DFT results

| Compound | Space group | Case | Functional | Remark | Result | measured |
|---|---|---|---|---|---|---|
| CoMoS<sub>2</sub>Se<sub>2</sub> | - | two-dimensional structure, +1.5% uniaxial strain in its plane, at right angles to a shortest lattice vector | GGA-PBEsol | - | mean density of states in a window of roughly ±0.2 eV centred on E<sub>F</sub> 0.566 states/eV per atom; degree of spin polarisation around E<sub>F</sub> 53.32 %; largest atomic spin magnetic moment 0.732 Bohr magnetons | - |
| TiGeSi<sub>2</sub>O<sub>8</sub> | P3m1, No. 156 | at 15 GPa | LDA | - | direction-averaged hole mass m<sub>h</sub> (harmonic mean) 1.691 mₑ | - |
| rock salt sodium fluoride | Fm-3m, No. 225 | at 8 GPa | rSCAN | - | atomic volume 10.9 Å³ per atom | NaF (Fm-3m) at ambient pressure: volume 12.44 Å³/atom (303 K, diffraction) |
| ordered W<sub>0.5</sub>Mo<sub>0.5</sub>S<sub>2</sub> | P-6m2, No. 187 | +1.5% biaxial strain in the (0001) plane, other dimensions held | r2SCAN+rVV10 | - | m<sub>e</sub>* 0.60 mₑ | - |
| rhombohedral cadmium titanium oxide | - | -2% biaxial strain in the (0001) plane | GGA-PBEsol | - | energy relative to the unstrained structure 10.46 meV/atom; half-trace of the in-plane stress tensor (compression negative) -6.911 GPa | - |
| Ag<sub>4</sub>PdCoSn<sub>2</sub> | Pm, No. 6 | - | SevenNet-l3i5 (machine-learned potential) | - | softest optical mode frequency at q = 0 (negative if unstable) 49.76 1/cm | - |
| MgCd2STe2 | Imm2 | - | LDA | - | transverse sound velocity v<sub>t</sub> of the polycrystalline aggregate 1.626 km/s; Debye temperature (elastic) 178.1 K | - |
| Rb<sub>2</sub>Li<sub>3</sub>CrO<sub>4</sub> | Ibam, No. 72 | - | r²SCAN | - | total magnetic moment per atom 0.30 Bohr magnetons per atom | - |
| GeSi<sub>4</sub>C<sub>4</sub>Sn | Imm2, No. 44 | - | GGA-PBE | - | atomic volume 13.1 Å³ per atom | - |
| ordered GeS<sub>0.5</sub>Te<sub>0.5</sub> | Pm, No. 6 | -0.8% biaxial strain in the (001) plane | GGA-PBE | - | softest optical mode frequency at q = 0 (negative if unstable) 57.20 1/cm | - |
| zinc-blende SiGe | F-43m | +1% biaxial strain in the (001) plane | LDA | - | energy relative to the unstrained structure 2.010 meV/atom; half-trace of the in-plane stress tensor (compression negative) 1.522 GPa | - |
| ordered Sn<sub>0.5</sub>Ge<sub>0.5</sub>O<sub>2</sub> | Cmmm, No. 65 | +1.6% uniaxial strain along [100], other dimensions held | GGA-PBE | - | softest optical mode frequency at q = 0 (negative if unstable) 128.5 1/cm | - |
| K<sub>3</sub>TaO<sub>8</sub> | I-42m, No. 121 | +0.8% biaxial strain in the (001) plane | GGA-PBEsol | - | atomic volume 15.1 Å³ per atom | - |
| In<sub>3</sub>P<sub>2</sub>As | Imm2, No. 44 | - | GFN1-xTB (tight binding) | without LO-TO splitting | ω<sub>max</sub>(Γ) 340 1/cm | - |
| γ′-Fe4C | Pm-3m | - | GGA-PBE | - | total magnetic moment per atom 1.61 Bohr magnetons per atom | - |
| ordered Ge<sub>0.1</sub>Si<sub>0.9</sub> | Cm, No. 8 | -2% uniaxial strain along [010] | PET-MAD-S 1.6 (machine-learned potential) | - | atomic volume 20.2 Å³ per atom | - |